compound & space group & functional & volume [Å³/atom] & experiment \\
\hline
tetragonal Al (aluminum) & I4/mmm & r2SCAN & 16.0 & Al (Fm-3m): volume = 16.60 Å³/atom (diffraction) \\
trigonal Al1 C1 In1 O1 & P3m1 & MACE-MPA-0 (machine-learned potential) & 14.8 & - \\
orthorhombic O8 Si3 Ti1 & C222 & PBEsol & 9.3 & - \\
HfNi2Si2 & I4/mmm & PBE & 13.6 & - \\
Nb4C4N & Cm & PBEsol & 11.7 & - \\
tetragonal In2 S1 Se3 Zn2 & P4/mmm & PBEsol & 20.7 & - \\
cubic LaFeO3 & Pm-3m & PBE & 11.6 & LaFeO3 (Pnma): volume = 12.11 Å³/atom (diffraction) \\
AlGa3 & Pm-3m & PBEsol & 17.4 & - \\